Simulation summary

As measured, Tl2Ba2CaCu2O8 (I4/mmm) has a Debye temperature of 255 K (calorimetric, low-temperature limit). At the revPBE+D3 level, Tl-2212 (TBCCO-2212) shows a longitudinal sound speed of 4.48 km s⁻¹, a transverse sound speed c<sub>T</sub> of 2.52 km s⁻¹ and a Debye temperature (Θ<sub>D</sub>) of 338 K.
Experiment gives Ti2AlN (P63/mmc) a longitudinal speed of sound of 8.553 km/s (polycrystal, resonant ultrasound spectroscopy), a transverse speed of sound of 5328 m/s, or 5.328 km/s (211 MAX phase) and a Debye temperature of 761 K (211 MAX phase, calorimetric). According to r²SCAN, H-phase Ti<sub>2</sub>AlN has a longitudinal sound speed of 8.86 km s⁻¹, a transverse sound speed c<sub>T</sub> of 5.47 km s⁻¹ and a Debye temperature (Θ<sub>D</sub>) of 762 K.
Experimentally, Mg3Cd (P63/mmc) has a Debye temperature of 290 K (measured at about half the Debye temperature). According to vdW-DF2, Mg<sub>3</sub>Cd in P6<sub>3</sub>/mmc, hexagonal has a longitudinal sound speed of 3.87 km s⁻¹, a transverse sound speed c<sub>T</sub> of 1.99 km s⁻¹ and a Debye temperature (Θ<sub>D</sub>) of 234 K.
Experimentally, HfZn2 (Fd-3m) has a Debye temperature of 289 K (cubic Laves phase, MgCu2 type, polycrystal, calorimetric, at 0 K, zero field). According to rev-vdW-DF2, C15 HfZn2 in Fd-3m has a longitudinal sound speed of 4.32 km s⁻¹, a transverse sound speed c<sub>T</sub> of 2.38 km s⁻¹ and a Debye temperature (Θ<sub>D</sub>) of 312 K.
Measurements on Eu (phase not stated) find a Debye temperature of 118 K (from elastic constants, at 0 K). According to vdW-DF2, Eu (europium) in Im-3m, cubic has a longitudinal sound speed of 2.15 km s⁻¹, a transverse sound speed c<sub>T</sub> of 1.22 km s⁻¹ and a Debye temperature (Θ<sub>D</sub>) of 108 K.
Experimentally, AuIn2 (Fm-3m) has a Debye temperature of 187 K (CaF2 type, calorimetric, extrapolated to 0 K). At the r2SCAN+D4 level, blue gold (AuIn<sub>2</sub>) shows a longitudinal sound speed of 3.19 km s⁻¹, a transverse sound speed c<sub>T</sub> of 1.50 km s⁻¹ and a Debye temperature (Θ<sub>D</sub>) of 176 K.
Experimentally, FeSi2 (Cmce) has a Debye temperature of 640 K (β). At the rev-vdW-DF2 level, orthorhombic iron disilicide shows a longitudinal sound speed of 8.41 km s⁻¹, a transverse sound speed c<sub>T</sub> of 5.07 km s⁻¹ and a Debye temperature (Θ<sub>D</sub>) of 721 K.
At the LAK level, 1T-NiTe2 in P-3m1 shows a longitudinal sound speed of 2.66 km s⁻¹, a transverse sound speed c<sub>T</sub> of 1.37 km s⁻¹ and a Debye temperature (Θ<sub>D</sub>) of 117 K.
Experimentally, RbCl (Fm-3m) has a longitudinal speed of sound of 3.07 km/s (298 K), a transverse speed of sound of 1.658 km/s (isotropic speed) and a Debye temperature of 165 K (calorimetric, limit T to 0 K). According to r2SCAN+rVV10, rock-salt RbCl in Fm-3m has a longitudinal sound speed of 3.25 km s⁻¹, a transverse sound speed c<sub>T</sub> of 1.74 km s⁻¹ and a Debye temperature (Θ<sub>D</sub>) of 165 K.
Measurements on HfRh3 (Pm-3m) find a Debye temperature of 400 K (calorimetric, annealed 3 h at 1700 C). At the r2SCAN+D4 level, HfRh<sub>3</sub> in Pm-3m, cubic shows a longitudinal sound speed of 5.55 km s⁻¹, a transverse sound speed c<sub>T</sub> of 3.08 km s⁻¹ and a Debye temperature (Θ<sub>D</sub>) of 413 K.
At the PBEsol level, spinel CuRh<sub>2</sub>S<sub>4</sub> in Fd-3m, cubic shows a longitudinal sound speed of 5.50 km s⁻¹, a transverse sound speed c<sub>T</sub> of 2.47 km s⁻¹ and a Debye temperature (Θ<sub>D</sub>) of 326 K.
In the lab, Na (Im-3m) shows a longitudinal speed of sound of 3.305 km/s, a transverse speed of sound of 1620 m/s and a Debye temperature of 157 K (single crystal, crystalline state). According to BLYP, body-centered cubic elemental sodium has a longitudinal sound speed of 3.19 km s⁻¹, a transverse sound speed c<sub>T</sub> of 1.51 km s⁻¹ and a Debye temperature (Θ<sub>D</sub>) of 138 K.
As measured, GaSb (F-43m) has a longitudinal speed of sound of 4.26 km/s (298 K), a transverse speed of sound of 2.52 km/s and a Debye temperature of 266 K (zincblende, 300 K). According to rev-vdW-DF2, zinc-blende GaSb in F-43m has a longitudinal sound speed of 3.97 km s⁻¹, a transverse sound speed c<sub>T</sub> of 2.32 km s⁻¹ and a Debye temperature (Θ<sub>D</sub>) of 246 K.
Measurements on KTaO3 (Pm-3m) find a Debye temperature of 594 K (cubic perovskite, from elastic constants). At the BEEF-vdW level, perovskite potassium metatantalate shows a longitudinal sound speed of 7.13 km s⁻¹, a transverse sound speed c<sub>T</sub> of 4.24 km s⁻¹ and a Debye temperature (Θ<sub>D</sub>) of 590 K.
As measured, MgO (Fm-3m) has a longitudinal speed of sound of 9.67 km/s (rock salt, 300 K, Hill average of single-crystal constants, ultrasonic pulse), a transverse speed of sound of 6.04 km/s (isotropic average) and a Debye temperature of 950 K (calorimetric, from low-temperature heat capacity). According to optB88-vdW, B1 magnesium monoxide has a longitudinal sound speed of 9.58 km s⁻¹, a transverse sound speed c<sub>T</sub> of 5.97 km s⁻¹ and a Debye temperature (Θ<sub>D</sub>) of 923 K.
Experiment gives LaFe4Sb12 (Im-3) a longitudinal speed of sound of 4.6 km/s (skutterudite, 298 K, 99% dense), a transverse speed of sound of 2.71 km/s (skutterudite, 298 K, 99% dense) and a Debye temperature of 314 K (polycrystal, calorimetric, relaxation calorimetry). At the BEEF-vdW level, LaFe4Sb12 in Im-3 shows a longitudinal sound speed of 4.45 km s⁻¹, a transverse sound speed c<sub>T</sub> of 2.68 km s⁻¹ and a Debye temperature (Θ<sub>D</sub>) of 307 K.
Measurements on Bi (R-3m) find a longitudinal speed of sound of 2.18 km/s (plate (bulk) velocity), a transverse speed of sound of 1.1 km/s (293 K, isotropic solid) and a Debye temperature of 119 K (0 K). At the LDA level, α-elemental bismuth shows a longitudinal sound speed of 2.60 km s⁻¹, a transverse sound speed c<sub>T</sub> of 1.38 km s⁻¹ and a Debye temperature (Θ<sub>D</sub>) of 138 K.
In the lab, MgNi3C (Pm-3m) shows a Debye temperature of 280 K (polycrystal, calorimetric, relaxation calorimetry). At the revPBE level, MgNi<sub>3</sub>C in Pm-3m, cubic shows a longitudinal sound speed of 6.18 km s⁻¹, a transverse sound speed c<sub>T</sub> of 2.93 km s⁻¹ and a Debye temperature (Θ<sub>D</sub>) of 427 K.
When LaN (Fm-3m) is measured, the Debye temperature is 300 K (B1, calorimetric, computed per mole of metal atoms only, low-temperature specific heat). At the AM05 level, rock-salt lanthanum mononitride in Fm-3m, cubic shows a longitudinal sound speed of 5.58 km s⁻¹, a transverse sound speed c<sub>T</sub> of 3.13 km s⁻¹ and a Debye temperature (Θ<sub>D</sub>) of 394 K.
In experiments on Ba (Im-3m), the longitudinal speed of sound is 2080 m/s, or 2.08 km/s (295 K), the transverse speed of sound is 1160 m/s (295 K) and the Debye temperature is 110 K (bcc). According to vdW-DF3-opt2, Ba in Im-3m has a longitudinal sound speed of 2.14 km s⁻¹, a transverse sound speed c<sub>T</sub> of 1.25 km s⁻¹ and a Debye temperature (Θ<sub>D</sub>) of 102 K.
As measured, FeGa3 (P42/mnm) has a Debye temperature of 382 K (single crystal, calorimetric, T^3 term of heat capacity below 3 K). At the rVV10 level, FeGa3 in P42/mnm shows a longitudinal sound speed of 5.17 km s⁻¹, a transverse sound speed c<sub>T</sub> of 3.04 km s⁻¹ and a Debye temperature (Θ<sub>D</sub>) of 391 K.
In the lab, TlSe (I4/mcm) shows a Debye temperature of 180 K (tetragonal). According to LDA, tetragonal thallium monoselenide has a longitudinal sound speed of 2.47 km s⁻¹, a transverse sound speed c<sub>T</sub> of 1.32 km s⁻¹ and a Debye temperature (Θ<sub>D</sub>) of 147 K.
Measurements on LuCo3B2 (P6/mmm) find a Debye temperature of 476 K (calorimetric, specific heat). At the revPBE level, LuCo<sub>3</sub>B<sub>2</sub> in P6/mmm, hexagonal shows a longitudinal sound speed of 6.26 km s⁻¹, a transverse sound speed c<sub>T</sub> of 3.64 km s⁻¹ and a Debye temperature (Θ<sub>D</sub>) of 542 K.
Experiment gives LaTe3 (Cmcm) a Debye temperature of 180 K (from the low-temperature heat capacity, on a single crystal). At the AM05 level, LaTe<sub>3</sub> (lanthanum tritelluride) in Cmcm, orthorhombic shows a longitudinal sound speed of 2.22 km s⁻¹, a transverse sound speed c<sub>T</sub> of 1.33 km s⁻¹ and a Debye temperature (Θ<sub>D</sub>) of 80.1 K.